{"compound": "TiNb2", "space_group": "Cmcm", "system": "biaxial ε∥ = +2%, (100) plane", "method": "r2SCAN", "longest Ti bond length in the first coordination shell [Å]": 3.322, "out-of-plane strain ε⊥ for the (100) orientation [%]": -2.283}
{"compound": "V3Mo3Si2", "space_group": "R32", "system": "under +5.4% shear between [1-100] and [0001]", "method": "vdW-DF3-opt1", "DOS within ~0.2 eV of EF [states/eV per atom]": 0.411}
{"compound": "Pd4Cu5", "space_group": "Immm", "method": "PBEsol", "elastic-constant Debye temperature TD [K]": 334.5}
{"compound": "Cs2Hg2Te3", "space_group": "C2/m", "system": "under +1.5% shear between [100] and [010]", "method": "HSE06", "theoretical Eg [eV]": 0.87}
{"compound": "Ca3YNP2", "space_group": "Immm", "method": "PBEsol", "V/N [A^3/atom]": 21.7}
{"compound": "ZrPdGe", "space_group": "P63mc", "method": "r²SCAN+SOC", "DOS within ~0.2 eV of EF [states/eV per atom]": 0.266, "relative total energy (Pnma phase taken as zero) [meV atom⁻¹]": 81.15}
{"compound": "Hf3Ta5N8", "space_group": "Amm2", "method": "rVV10", "remark": "doubtful: it includes the strain energy of another functional's geometry", "formation energy [eV/atom]": -1.29}
{"compound": "Sc4CdCu2Zn", "space_group": "R-3m", "method": "PBEsol", "DOS within ~0.2 eV of EF [states/eV per atom]": 0.883, "G_VRH [GPa]": 38.44, "E_Hill [GPa]": 100.6, "C11 [GPa]": 149.9, "C12 [GPa]": 62.95, "C13 [GPa]": 50.92}
{"compound": "Y2Ga4ScAlN8", "space_group": "Amm2", "system": "-2% uniaxial deformation along [001]", "method": "HLE16", "E_onset (α = 10 μm⁻¹) [eV]": 4.023, "optical reflectivity at a wavelength of 589 nm [%]": 17.98, "refractive index at 589 nm": 2.472, "extinction coefficient k at 589 nm": 0.000, "refractive index at 193 nm": 2.436, "extinction coefficient k at 193 nm": 1.890}
{"compound": "MgScAlTe4", "space_group": "I-4", "method": "HSE06", "formation energy [eV/atom]": -0.90}
{"compound": "C18H12Br4", "space_group": "P-1", "method": "rVV10", "formation energy [eV/atom]": -0.07}
{"compound": "BaLaSe2F", "space_group": "P4/nmm", "method": "PBEsol", "formation energy [eV/atom]": -2.54}
{"compound": "W2ReSSe5", "space_group": "Cm", "system": "+1.5% biaxial strain in the (001) plane", "method": "r²SCAN+D3(BJ)", "V/N [A^3/atom]": 20.3}
{"compound": "RbIF6", "space_group": "R-3m", "method": "PBEsol", "E_onset (α = 10 μm⁻¹) [eV]": 3.890, "optical reflectivity at a wavelength of 589 nm [%]": 7.599, "refractive index at 589 nm": 1.761, "extinction coefficient k at 589 nm": 0.000, "refractive index at 193 nm": 1.938, "extinction coefficient k at 193 nm": 0.790}
{"compound": "C7H4Cl2O", "space_group": "P2_1", "method": "DSH", "theoretical Eg (direct) [eV]": 5.293}
{"compound": "cubic perovskite strontium metasilicate", "method": "rSCAN", "theoretical Eg (direct) [eV]": 4.349}
{"compound": "UAu2B2C", "space_group": "I4/mmm", "method": "r2SCAN", "V/N [A^3/atom]": 14.0}
{"compound": "EuHg", "space_group": "R-3m", "method": "r2SCAN", "V/N [A^3/atom]": 32.8, "measured": "EuHg (Pm-3m): volume 29.21 Å³/atom (diffraction)"}
{"compound": "Fe2Rh3Pt2", "space_group": "C2/m", "method": "HSE06", "remark": "not the ground state", "DOS within ~0.2 eV of EF [states/eV per atom]": 0.410, "spin polarization around the Fermi energy [%]": -34.38, "max. atomic spin moment ms [Bohr magnetons]": 3.695}
{"compound": "Cu4ZnAl", "space_group": "C2/m", "method": "PBEsol", "B0 [GPa]": 146}
{"compound": "Cu2Pt", "space_group": "P-3m1", "method": "HSEsol", "DOS within ~0.2 eV of EF [states/eV per atom]": 0.252, "mean Fermi velocity ⟨vF⟩ [10⁵ m/s]": 11.30}
{"compound": "SnSe2", "space_group": "R-3m", "method": "r²SCAN+rVV10", "formation energy [eV/atom]": -0.45, "measured": "SnSe2 (P-3m1): formation enthalpy -124.7 kJ/mol (298 K)"}
{"compound": "MoSn2S2Se4", "space_group": "P3m1", "system": "at 4.5 GPa", "method": "HSE06", "DOS within ~0.2 eV of EF [states/eV per atom]": 0.080}
{"compound": "USn", "space_group": "R-3m", "system": "+2.4% uniaxial deformation along [0001]", "method": "r2SCAN", "remark": "doubtful; without LO-TO splitting", "ω_max(Γ) [cm⁻¹]": 133}
{"compound": "LaTiAl2O6", "space_group": "P4/mmm", "method": "r²SCAN+SOC", "DOS within ~0.2 eV of EF [states/eV per atom]": 0.132, "max. atomic spin moment ms [Bohr magnetons]": 1.030, "magnitude of the largest atomic orbital magnetic moment [Bohr magnetons]": 0.020}
{"compound": "Sn3Se2Te", "space_group": "Cmc2_1", "method": "r²SCAN+rVV10", "relative total energy (P-3m1 phase taken as zero) [meV atom⁻¹]": 107.2}
{"compound": "HfZrTiSnS8", "space_group": "P2/m", "method": "SCAN", "E_onset (α = 10 μm⁻¹) [eV]": 1.704, "optical reflectivity at a wavelength of 589 nm [%]": 36.07, "refractive index at 589 nm": 3.698, "extinction coefficient k at 589 nm": 1.033, "refractive index at 193 nm": 2.417, "extinction coefficient k at 193 nm": 2.000}
{"compound": "CClP", "space_group": "I4mm", "system": "at 1.5 GPa", "method": "PBEsol+D3(BJ)", "orientationally averaged effective hole mass (harmonic average) [m₀]": 0.860, "C11 [GPa]": 14.47, "C12 [GPa]": 20.93, "C13 [GPa]": 9.12, "C33 [GPa]": 41.59}
{"compound": "Zr3W2", "space_group": "I4/mmm", "system": "using the Ta3W2 cell parameters", "method": "LDA (VWN)", "DOS within ~0.2 eV of EF [states/eV per atom]": 1.423}
{"compound": "In3Ga5Sb5As3", "space_group": "Pmm2", "system": "biaxial ε∥ = +0.5%, (100) plane", "method": "PET-MAD-S 1.6 (machine-learned potential)", "V/N [A^3/atom]": 28.9}
{"compound": "Sr2SOCl2", "space_group": "C2", "method": "HSE12s", "CBM effective mass [m₀]": 0.80}
{"compound": "alpha-MoB2", "space_group": "P6/mmm", "system": "+1% uniaxial strain along [1-100], other dimensions held", "method": "v2-sregTM", "DOS within ~0.2 eV of EF [states/eV per atom]": 0.503, "mean Fermi velocity ⟨vF⟩ [10⁵ m/s]": 6.359}